Simulation summary

AlAsO4 (space group I-4) (keeping the AlPO4 lattice) was studied in GGA-PBEsol (remark: without LO-TO splitting), where its ω_max(Γ) equals 939 cm⁻¹.

In experiments on Si0.5Ge0.5 (diamond-type random alloy, Fd-3m), the highest zone-centre phonon is 490 cm⁻¹ (film, 300 K, Raman scattering). ordered Si0.5Ge0.5 (space group Pmna) ((001) plane strained biaxially by -3%) was studied in r²SCAN (remark: without LO-TO splitting), where its ω_max(Γ) equals 521 cm⁻¹.

Within r²SCAN, L12 ScPt3 (space group Pm-3m) (remark: without LO-TO splitting) is found to have an ω_max(Γ) of 229 cm⁻¹.

Experimentally, ZnS (F-43m) has a highest zone-centre phonon of 277 cm⁻¹ (Raman scattering at room temperature). Within GGA-PBEsol, sphalerite (ZnS) (remark: without LO-TO splitting) is found to have an ω_max(Γ) of 279 cm⁻¹.

Within PET-MAD-S 1.6 (machine-learned potential), Lu2AgTl (space group Fm-3m) (external pressure of 6 GPa) (remark: without LO-TO splitting) is found to have an ω_max(Γ) of 119 cm⁻¹.

Within MACE-MPA-0 (machine-learned potential), PtCoNi2B2 (space group Fmm2) (remark: without LO-TO splitting) is found to have an ω_max(Γ) of 477 cm⁻¹.

delta′-NbN (space group P63/mmc) (+1% biaxial strain in the (0001) plane) was studied in PET-OMat-S (machine-learned potential) (remark: without LO-TO splitting), where its ω_max(Γ) equals 638 cm⁻¹.

Within GGA-PBE, LiNiAl2 (space group Fm-3m) (external pressure of 2 GPa) (remark: without LO-TO splitting) is found to have an ω_max(Γ) of 484 cm⁻¹.

AlB2-type YB2 (+2.4% biaxial strain parallel to (0001), zero out-of-plane strain) was studied in GGA-PBE (remark: without LO-TO splitting), where its ω_max(Γ) equals 571 cm⁻¹.

Within GGA-PBEsol, B2Al5As5Sb2 (space group R3m) (remark: without LO-TO splitting) is found to have an ω_max(Γ) of 597 cm⁻¹.

Within DFT-LDA, CdSiSb2 (space group P3m1) (remark: without LO-TO splitting) is found to have an ω_max(Γ) of 342 cm⁻¹.

Within MACE-MPA-0 (machine-learned potential), Sr3CaPtO6 (space group R-3c) (remark: without LO-TO splitting) is found to have an ω_max(Γ) of 570 cm⁻¹.

Within SevenNet-l3i5 (machine-learned potential), AuAg2Sn (space group P-6m2) (remark: without LO-TO splitting) is found to have an ω_max(Γ) of 175 cm⁻¹.

Within PET-OMAD-S (machine-learned potential), TaNbN2 (space group Imm2) (remark: without LO-TO splitting) is found to have an ω_max(Γ) of 555 cm⁻¹.

Within PET-OMAD-S (machine-learned potential), GaSbBN3 (space group P3m1) (remark: without LO-TO splitting) is found to have an ω_max(Γ) of 957 cm⁻¹.

Within CHGNet 0.3.0 (machine-learned potential), TaB (space group Fm-3m) (keeping the TaC lattice) (remark: without LO-TO splitting) is found to have an ω_max(Γ) of 435 cm⁻¹.

A sheet of GeS was studied in GGA-PBE (remark: without LO-TO splitting), where its ω_max(Γ) equals 335 cm⁻¹.

Fe2Pt3MnNi2 (space group Pmm2) was studied in SevenNet-0 (machine-learned potential) (remark: not the ground state; without LO-TO splitting), where its ω_max(Γ) equals 199 cm⁻¹.

B2 RuSi ((001) plane strained biaxially by +1%) was studied in optB88-vdW (remark: without LO-TO splitting), where its ω_max(Γ) equals 182 cm⁻¹.

As measured, unstrained TlBr (CsCl type, Pm-3m) has a zone-centre TO phonon of 5.6 meV (4 K). Within GGA-PBEsol, TlBr (space group Pm-3m) (keeping the TlCl lattice) (remark: without LO-TO splitting) is found to have an ω_max(Γ) of 70 cm⁻¹.

Cd2SnMgO4 (space group P4mm) was studied in GGA-PBE (remark: without LO-TO splitting), where its ω_max(Γ) equals 586 cm⁻¹.

Within r²SCAN, Ga7BN8 (space group Pm) (remark: without LO-TO splitting) is found to have an ω_max(Γ) of 785 cm⁻¹.

When GaN (P63mc) at ambient pressure is measured, the highest zone-centre phonon is 692 cm⁻¹ (300 K, inelastic x-ray scattering). Within SevenNet-0 (machine-learned potential), wurtzite GaN (external pressure of 2.5 GPa) (remark: without LO-TO splitting) is found to have an ω_max(Γ) of 639 cm⁻¹.

In experiments on InS (Pnnm), the highest zone-centre phonon is 317.6 cm⁻¹ (single crystal, 300 K, Raman scattering). Within MACE-MPA-0+D3(BJ) (machine-learned potential), InS (space group R3m) (remark: without LO-TO splitting) is found to have an ω_max(Γ) of 302 cm⁻¹.

Within GGA-PBEsol, ReMoO6 (space group P4mm) (remark: without LO-TO splitting) is found to have an ω_max(Γ) of 947 cm⁻¹.

KYS2 (space group R-3m) (keeping the KBiS2 lattice) was studied in GGA-PBE (remark: without LO-TO splitting), where its ω_max(Γ) equals 247 cm⁻¹.

Within PET-MAD-S 1.6 (machine-learned potential), ordered Ta0.5Nb0.5Mo (space group P2/m) (remark: without LO-TO splitting) is found to have an ω_max(Γ) of 202 cm⁻¹.

Within PET-OMAD-S (machine-learned potential), ordered HgSe0.2Te0.8 (space group R3m) (remark: without LO-TO splitting) is found to have an ω_max(Γ) of 161 cm⁻¹.

CaTiB4C4 (space group P4/m) was studied in PET-OMat-S (machine-learned potential) (remark: without LO-TO splitting), where its ω_max(Γ) equals 1370 cm⁻¹.

Within PBE+D3(BJ), CaMgAsI (space group Pmm2) ((001) plane strained biaxially by +2%) (remark: without LO-TO splitting) is found to have an ω_max(Γ) of 328 cm⁻¹.

Fe3Mn (space group R-3m) was studied in MEAM (force field) (remark: without LO-TO splitting), where its ω_max(Γ) equals 277 cm⁻¹.

Within Stillinger-Weber (force field), CdZnSSe (space group R3m) (remark: without LO-TO splitting) is found to have an ω_max(Γ) of 425 cm⁻¹.